Calculated properties

| formula | space group | case | functional | remark | volume [Å³/atom] | experiment |
|---|---|---|---|---|---|---|
| ScCuS2 | R-3m | - | HSE06 | - | 22.0 | ScCuS2 (P3m1): volume 18.40 Å³/atom (diffraction) |
| Cd2MgSe3 | Immm, no. 71 | - | PET-OMat-S (machine-learned potential) | - | 22.9 | - |
| PdAgCuS4 | Imma, no. 74 | pressurized to 1.5 GPa | r²SCAN | - | 18.3 | - |
| PtNi7B4 | Cmm2, no. 35 | - | HSEsol | - | 8.8 | - |
| Cd4Se3Te | Cm | - | r²SCAN | - | 30.4 | - |
| TlH2N | P21/m | +1% biaxial strain in the (001) plane | r²SCAN+rVV10 | doubtful: a label or description may not fit the structure that was computed | 13.4 | - |
| Ta2WSiC4 | P3m1, no. 156 | (0001) plane strained biaxially by +0.75% | r²SCAN | - | 13.0 | - |
| CuInSe2 | R-3m, no. 166 | (0001) plane strained biaxially by +1.5% | MACE-MPA-0 (machine-learned potential) | - | 21.1 | unstrained CuInSe2 (I-42d): volume 24.30 Å³/atom (293 K, diffraction) |
| Cu8Al | C2/m, no. 12 | - | EAM (force field) | - | 12.3 | - |
| Pb4SrTe5 | R-3m, no. 166 | (0001) plane strained biaxially by -1.6% | PET-OMat-S (machine-learned potential) | - | 35.6 | - |
| CsUAgSe3 | Cmcm, no. 63 | - | PBEsol | - | 29.1 | volume 29.85 Å³/atom (153 K, diffraction) |
| B4SbAs3 | P-43m | - | PBEsol | - | 14.7 | - |
| Hf4Si2CP | P-3m1, no. 164 | - | optB86b-vdW | - | 16.8 | - |
| Sr2Mg2ZnHg3Si4 | Cm, no. 8 | ordered Cm structure with 50% unlike-atom pairs | PBEsol | - | 21.3 | - |
| Fe3Co2Ga3 | R3m, no. 160 | pressurized to 3 GPa | PET-OMat-S (machine-learned potential) | - | 11.6 | - |
| Pd3Co2In2 | C2/m, no. 12 | (100) plane strained biaxially by +1.5% | PET-OMat-S (machine-learned potential) | - | 15.8 | - |